Simulation summary

ordered Cd₀.₂₅Hg₀.₇₅Te in Pmn2₁, -0.75% biaxial strain in the (001) plane / PET-OMAD-S (machine-learned potential) / volume: 34.2 A^3/atom
Y₂WMoSi₂C in Cm, +2% uniaxial strain along [001] / PBEsol / volume: 17.3 A^3/atom
CsHg in P1̄ / r2SCAN / volume: 48.8 A^3/atom
Ba₂SrAlO in P4/mmm / r2SCAN / volume: 31.1 A^3/atom
PtNi₄ in I4/mmm, no spin / HSE06 / volume: 11.5 A^3/atom
C₁₆H₂₂O₈ in P1̄, at 1 GPa / rVV10 (remark: doubtful: the cell isn't fully relaxed) / volume: 8.5 A^3/atom; vs measured: C16H22O8 (P-1) at ambient pressure: volume 9.77 Å³/atom (293 K, diffraction)
PdSe2 in Pa-3, +1% uniaxial strain along [010] / PBEsol / volume: 19.4 A^3/atom; vs measured: unstrained PdSe2 (Pbca): volume 21.20 Å³/atom (diffraction)
SrCu2O2 in I41/amd, +1% biaxial strain in the (110) plane / PBEsol / volume: 14.3 A^3/atom
SrMoPO₂ in P4/mmm / MS-B86bl / volume: 15.9 A^3/atom
Ru₂CuAl₄ in R3̄m / GAM / volume: 13.9 A^3/atom
Pb₃TaSn₂O₉ in P3̄m1 / PBEsol / volume: 13.8 A^3/atom
Co₄AgSn₅ in P4/mmm / r2SCAN (remark: doubtful) / volume: 16.9 A^3/atom
W₂RuNi₂Si₄ in P3m1 / OFR2 / volume: 14.6 A^3/atom
HfTi5Sn2O in Cm / PBEsol / volume: 16.2 A^3/atom
MoW2Al6 in C222 / r2SCAN / volume: 15.2 A^3/atom
ZrCr₃Al₂C₂ in P3m1 / HSE06 / volume: 12.1 A^3/atom